Pt3AsTe2 (Cmcm), (001) surface / DFT-r2SCAN / E$_{surf}$ 0.27 J m⁻²
double perovskite La$_2$MgGeO$_6$ / a hybrid's calculation of manganese's light (HSE06 ΔSCF on r²SCAN+U's structure, scaled to measurement) / Mn²⁺ emission energy 1.6 eV
LiSr$_2$SiCl (P6$_3$/mmc, no. 194) / DFT-HSE06 / computed band gap E$_g$ 0.72 eV
Ru$_2$Ga$_5$Ge (Pnnm, no. 58) / DFT-PBEsol / magnetic moment per atom 0.00 μB/atom
KLaCuWO$_6$ (P2$_1$/m, no. 11) / DFT-HSE06 / formation energy per atom -2.26 eV/atom
ScZrTi$_6$N$_8$ (100) (Fm$\bar{3}$m, no. 225) / DFT-r2SCAN / E$_{surf}$ 1.41 J m⁻²
LiTb$_4$Ni (P4/mcc, no. 124) / DFT-r2SCAN / density ρ 7.36 g cm⁻³ / DOS(E$_F$) 1.13 per eV per atom
Ta$_3$Re$_3$N (100) (Fd$\bar{3}$m, no. 227) / DFT-r2SCAN / E$_{surf}$ 3.04 J m⁻²
Ta$_5$SeS$_2$ (P4mm, no. 99) / r²SCAN+D4 / density ρ 12.03 g cm⁻³ / E$_{hull}$ (compound itself excluded from the hull) 87 meV atom⁻¹ / DOS(E$_F$) 0.46 per eV per atom
K2Hf2SnO7 (Pnma) / DFT-r2SCAN / computed band gap E$_g$ 3.77 eV
HfV$_3$C (Pnma, no. 62), hydrogen interstitial ($\mathrm{H_{i}}$) / DFT-r2SCAN / binding energy (BE) of one additional H atom 0.91 eV / volume change on inserting one H atom 1.5 Å³ / change in the cell's net magnetic moment due to a single hydrogen interstitial 0.00 Bohr magnetons
La$_2$GaN$_3$ (C2/c, no. 15) / G₀W₀@r²SCAN / computed E$_g$ (G0W0) 2.67 eV
Dy4Cu6S9 (P-3m1) / a fit to the RPA's screening (on r²SCAN's bands) / screening wavenumber 1.29 Å⁻¹
TlCd$_3$TiTa$_3$O$_{14}$ (R$\bar{3}$m, no. 166) / r²SCAN+rVV10 / density ρ 8.26 g cm⁻³ / E$_{hull}$ (compound itself excluded from the hull) 3 meV atom⁻¹ / energy of cohesion 5.93 eV/atom
Ca$_3$Al (Pm$\bar{3}$m, no. 221) / DFT-r2SCAN / site magnetic moment (max.) 0.27 Bohr magnetons / net magnetization 0.07 T / magnitude of the spin polarisation P at the Fermi energy 41 % / magnetic energy difference ΔE = E$_{other}$ − E$_{FM}$ (lowest-energy other order) 18.1 meV per magnetic atom
HfCuSi (Pnma, no. 62) / DFT-r2SCAN / density ρ 9.98 g cm⁻³ / E$_{hull}$ (compound itself excluded from the hull) -37 meV atom⁻¹ / energy of cohesion 5.61 eV/atom / DOS(E$_F$) 0.39 per eV per atom
alpha-tin (110) (Fd$\bar{3}$m, no. 227) / r²SCAN+rVV10 / E$_{vac}$ − E$_F$ 4.45 eV [measured: Sn (hexagonal): work function = 4.38 eV (photoelectric effect)]
Ga3Ti8N6 (P-6m2) / DFT-r2SCAN / atomic volume 11.6 Å³/atom
ordered Cd$_{0.25}$Zn$_{0.75}$ (P6$_3$/mmc, no. 194) / r²SCAN+rVV10 / formation energy per atom 0.07 eV/atom
YNiSn$_3$ (I4/mmm, no. 139) / DFT-r2SCAN / atomic volume 23.1 Å³/atom
MgTi4C3N2 (R-3m) / DFT-PBEsol / magnetic moment per atom 0.00 μB/atom
Be$_{31}$ZnC$_{16}$ (I$\bar{4}$3m, no. 217), hydrogen interstitial ($\mathrm{H_{i}}$) / the study of a defect (r²SCAN, against HSE06's band edges) / E$_{form}$ (mid-gap Fermi level, growth conditions favoring the defect) 2.92 eV
OsGe (P2$_1$3, no. 198) / DFT-r2SCAN / B$_0$ 196 GPa
Nb$_4$O$_3$N (Pm$\bar{3}$n, no. 223) / DFT-r2SCAN / shear modulus G 158 GPa / tensile modulus 395 GPa